Computed values

r2SCAN+rVV10 gives ordered W₀.₇₅Mo₀.₂₅Te₂ (Pm) a density of states within about 0.4 eV of the Fermi energy of 0.266 states/eV per atom.
RPBE gives CrN₃NbTi (P3̄m1) (+3.6% [0001] uniaxial strain, lateral dimensions fixed) a density of states within about 0.4 eV of the Fermi energy of 0.459 states/eV per atom, a spin polarization near the Fermi level of 6.27 % and a maximum site-projected spin moment of 2.462 Bohr magnetons.
DFT (PBEsol) gives AgCu₇O₄ (R3̄m) an incompressibility of 115 GPa.
DFT (PBEsol) gives In6ClBr5 (C2/m) a cell volume per atom of 28.6 Å3/atom.
DFT (PBEsol) gives LiO₅TiW (Amm2) (-0.75% [001] uniaxial strain) a calculated electronic band gap of 0.00 eV.
In the lab, K (Im-3m) shows a volume of 75.62 Å³/atom (diffraction). DFT (PBE) predicts that body-centered cubic potassium has a cell volume per atom of 73.1 Å3/atom.
DFT (r2SCAN) predicts that sederholmite (nickel selenide) has a wavenumber of the lowest-lying optical phonon at the Brillouin zone centre (negative if imaginary) of 101.2 cm⁻¹.
DFT (r2SCAN) gives Ba₂Cu₃O₈Y (P4/mmm) ((001) in-plane biaxial strain of +2%) a density of states within about 0.4 eV of the Fermi energy of 0.475 states/eV per atom, a strain-induced change in total energy of 9.319 meV atom⁻¹ and a direction-averaged in-plane stress σip (positive for tension) of 6.266 GPa.
MACE-MPA-0 (machine-learned potential) gives CdGe₂O₆Zn (R3) a cell volume per atom of 11.1 Å3/atom.
DFT (PBE) predicts that AlGaIn₂N₄ (P3m1) has a reciprocal of the direction-averaged inverse hole effective mass of 0.293 m₀.
DFT (r2SCAN) predicts that rutile niobium dioxide (pressure: 6 GPa) has a volumetric strain of -2.183 %.
GFN1-xTB (tight binding) predicts that 2H-Si₀.₅Ge₀.₅ has an incompressibility of 76 GPa.